Calculated properties

r2SCAN meta-GGA gives ZrOF2·6H2O in #10 an average volume per atom of 9.6 A^3/atom.
rev-vdW-DF2 gives MoMgTe2Br2 in #156 an average volume per atom of 26.2 A^3/atom.
r²SCAN+rVV10 predicts that CaNaP in #189 has an average volume per atom of 24.2 A^3/atom.
r2SCAN meta-GGA gives potassium tetrafluorocuprate(II) in #139 an average volume per atom of 15.3 A^3/atom. In experiments on it, the volume is 15.64 Å³/atom (diffraction).